Calculated properties

compound  symmetry  case  method  remark  highest-frequency Γ mode without LO–TO splitting [cm-1]  lab value
MgCd2O3  P-3m1  +2% biaxial strain in the (0001) plane, other dimensions held  MACE-MPA-0 (machine-learned potential)  without LO-TO splitting  470  -
nitratine (nitrate of soda)  -  ε_biax = -2.4% in the (0001) plane  DFT-PBEsol  without LO-TO splitting  1415  NaNO3 (R-3c): highest zone-centre phonon 1384 cm⁻¹ (powder, film, micro-Raman)
C15 SrPd2  -  at the lattice parameters of SrRh2  DFT-PBEsol  without LO-TO splitting  257  -
InTe  P63/mmc  on the lattice of InSe  r²SCAN+D3(BJ)  without LO-TO splitting  243  -
Ti2HfC3  I4/mmm, tetragonal  -  MACE-MPA-0 (machine-learned potential)  without LO-TO splitting  663  -
In2Ga3Sb5  C2, monoclinic  -  DFT-PBE  without LO-TO splitting  199  -
CdSiN2  R3m  -  DFT-PBE  without LO-TO splitting  1042  -
WMoS2Se2  -  isolated sheet, biaxial in-plane strain ε = +0.75%  PET-OMat-S (machine-learned potential)  without LO-TO splitting  393  -
Al3As2Sb  P3m1, trigonal  -  DFT-PBE  without LO-TO splitting  358  -
InGa2As3  Imm2, orthorhombic  +1.5% uniaxial deformation along [001]  DFT-PBE  without LO-TO splitting  244  -
AgGa  Pm-3m, cubic  -  PET-MAD-S 1.6 (machine-learned potential)  without LO-TO splitting  115  -
Ti2CrN3  C2/m, monoclinic  -  DFT-PBEsol  without LO-TO splitting  632  -
B2 PtAl  Pm-3m  -  DFT (r2SCAN)  without LO-TO splitting  225  -
wurtzite aluminium arsenide  P6_3mc, hexagonal  ε_biax = -3% in the (10-10) plane, all other strains zero  DFT-PBEsol  without LO-TO splitting  388  unstrained AlAs (zinc blende, F-43m): highest zone-centre phonon 363 cm⁻¹ (Raman)
K2NaFeF6  Fm-3m, cubic  -  MACE-MPA-0 (machine-learned potential)  without LO-TO splitting  474  -
anatase titanium(IV) oxide  I4_1/amd, tetragonal  ε_biax = -1% in the (110) plane  PET-OMat-S (machine-learned potential)  without LO-TO splitting  613  unstrained TiO2 (anatase, I41/amd): highest zone-centre phonon 639 cm⁻¹ (powder, Raman)